Task: estimate the MS2 result for AgCdInS3 (Cm) (remark: doubtful: it includes the strain energy of another functional's geometry).
Answer: formation energy -0.5 eV per atom

As measured, GaNbO4 (C2/m) has a = 12.66, b = 3.792, c = 6.615 Å (diffraction, on the paper's own axes).
Task: estimate the r²SCAN result for GaNbO4 (C2/m) (-1.5% isotropic strain within the (001) plane).
Answer: lattice constant a 12.30 Å, lattice constant b 3.738 Å, lattice constant c 6.691 Å, density 5.134 g/cm³, mean distance to the nearest neighbour 1.870 Å and shortest distance from O to its first shell of neighbours 1.795 Å

Task: estimate the PBEsol result for Na2In2S3Te (C2).
Answer: volume 28 Å³ per atom

Task: estimate the PBEsol+SOC result for RuIr4 (R-3m).
Answer: density of states within about 0.2 eV of the Fermi level 0.928 states/eV per atom

Q: What does MACE-MPA-0 (machine-learned potential) give for ordered Ge0.625Si0.375 (Pm)?
A: The volume is 22 Å³ per atom.

Q: What does HSE06 give for CsCl-type RhAl?
A: The density of states within about 0.4 eV of the Fermi level is 0.203 states/eV per atom.

Measurements on AlN (F-43m) find a smallest direct gap of 5.93 eV (film, spectroscopic ellipsometry).
Q: What does HSE06 give for AlN (Fm-3m)?
A: The theoretical smallest direct gap is 7.309 eV.

Q: What does r²SCAN give for K2BeO2 (I4/mmm)?
A: The theoretical band gap is 3.3 eV.

Task: estimate the BEEF-vdW result for Ba6Sr2CaZn3 (Cmm2).
Answer: formation energy -0.1 eV per atom

Q: What does PBEsol give for Sc3InN4 (I4/mmm) (+2% uniaxial strain along [001])?
A: The energy relative to the unstrained cell is 3.861 meV/atom and the uniaxial stress, positive in tension is 5.362 GPa.

Task: estimate the PET-MAD-S 1.6 (machine-learned potential) result for Sr2AgAs (Fm-3m).
Answer: bulk modulus 38 GPa

Task: estimate the r²SCAN result for Ag2CoSnS4 (I-42m) (+1.6% biaxial strain in the (100) plane, other dimensions held).
Answer: highest zone-centre vibration of the computed cell 333.5 cm⁻¹, largest spin moment on one atom 2.404 μB, energy relative to the unstrained cell 4.614 meV/atom and mean in-plane stress, positive in tension 1.985 GPa